- Rb3Na2Br5 (space group #139): r²SCAN0 calculated band gap 6.05 eV
- CaGa2P2 (space group #194), +0.8% biaxial strain in the (0001) plane: DFT-PBE lattice constant a 3.900 Å, lattice constant c 16.47 Å, density 3.697 g/cm³, mean distance to the nearest neighbour 2.556 Å, shortest distance from Ca to its first shell of neighbours 2.937 Å, longest distance from Ca to its first shell of neighbours 2.937 Å; vs measured: unstrained CaGa2P2 (hexagonal, P63/mmc): a = 3.824, c = 16.393 Å (single crystal, 200 K), density = 3.853 g/cm³ (single crystal, 200 K, X-ray density)
- Sc2SeTe2 (space group #166): rev-vdW-DF2 (remark: doubtful) density of states within about 0.2 eV of the Fermi level 0.080 states/eV per atom
- LaAgOS (lanthanum silver oxysulfide) (space group #156), +1.2% uniaxial strain along [1-100]: DFT-r2SCAN energy relative to the unstrained cell 0.299 meV/atom, uniaxial stress, positive in tension 0.400 GPa
- MnFeP2 (space group #9): DFT-r2SCAN (remark: doubtful: it includes the strain energy of another functional's geometry) energy of formation -0.46 eV/atom
- ZrTi3Si4 (space group #6), -1% biaxial strain in the (001) plane: DFT-PBE density of states within about 0.2 eV of the Fermi level 0.320 states/eV per atom, energy relative to the unstrained cell 2.871 meV/atom, mean in-plane stress, positive in tension -2.771 GPa
- CoPt (space group Pm-3m): SCAN net moment 1.21 μB/atom; vs measured: CoPt (CuAu type, P4/mmm): saturation moment per atom = 1 μB (0 K, ordered state)
- GaP (gallium phosphide), +2% biaxial strain in the (110) plane, other dimensions held: GLLB-SC mean electron mass 0.21 m_e; vs measured: GaP (F-43m): electron mass = 0.25 m_e (n-type, cyclotron mass, B along [100], pulsed-field cyclotron resonance)
- hexagonal antiperovskite LiBa3N: MS2 density of states within about 0.2 eV of the Fermi level 0.702 states/eV per atom
- IrV3O6 (space group #160): PET-OMAD-S (machine-learned potential) volume 19.8 Å³/atom
- Zr3C2 (space group #194): WC density of states within about 0.2 eV of the Fermi level 0.216 states/eV per atom
- LaNi2P2 (space group I4/mmm), -2% uniaxial strain along [110]: DFT-PBE lattice constant a 3.979 Å, density 6.852 g/cm³, mean distance to the nearest neighbour 2.454 Å, shortest distance from La to its first shell of neighbours 3.058 Å, longest distance from La to its first shell of neighbours 3.145 Å, mean transverse strain 0.717 %; vs measured: unstrained LaNi2P2 (I4/mmm): a = 4.014, c = 9.647 Å (room-temperature powder XRD)
- BaSrZr2O6 (space group #123): DFT-PBEsol mean electron mass 0.49 m_e
- VGeSi (space group #107), on the lattice of WGeSi: DFT-PBE calculated band gap 0.00 eV
- FeCoMnNi (space group #47), +2% uniaxial strain along [100], other dimensions held: DFT-PBEsol mean distance to the nearest neighbour 2.451 Å, shortest distance from Co to its first shell of neighbours 2.451 Å, longest distance from Co to its first shell of neighbours 2.474 Å
- HfC (space group P63/mmc): MACE-MPA-0 (machine-learned potential) volume 14.2 Å³/atom